Computed values

| compound | symmetry | system | lab value | method | remark | result |
|---|---|---|---|---|---|---|
| tetragonal BaTiO3 | P4mm | - | volume = 12.81 Å³/atom (298 K, diffraction) | PBEsol+U | doubtful | volume 12.9 Å^3/atom |
| α-Ti | P63/mmc | - | bulk modulus = 107.7 GPa (293 K) | LDA | - | K0 128 GPa |
| Zn2TiSnO6 | R3, rhombohedral | +1.5% uniaxial strain along [0001] | - | r2SCAN0 | - | computed minimum vertical band gap 5.683 eV |
| Mg4I5Br3 | - | two-dimensional (2D) nanosheet, +4.5% biaxial strain in its plane | - | HSE06@PBE | - | electron affinity (EA) 2.74 eV |
| Y6ScInN8 | C2/m, monoclinic | - | - | SevenNet-0 (machine-learned potential) | - | lowest Γ-point phonon frequency excluding acoustic modes (imaginary reported as negative) 87.57 1/cm |
| MgCd2Zn2Te5 | C2/m | - | - | PBE | - | E_form -0.32 eV/atom |
| La2GeBr2 | - | two-dimensional (2D) nanosheet, +1.6% biaxial strain in its plane | - | r2SCAN | - | computed minimum vertical band gap 0.865 eV |
| rock-salt MgS | Fm-3m | +3.6% shear strain between [001] and [110] | - | r2SCAN | - | hole effective mass (harmonic mean over directions) 0.533 m0; strain energy Es 4.293 meV per atom; τ 2.172 GPa |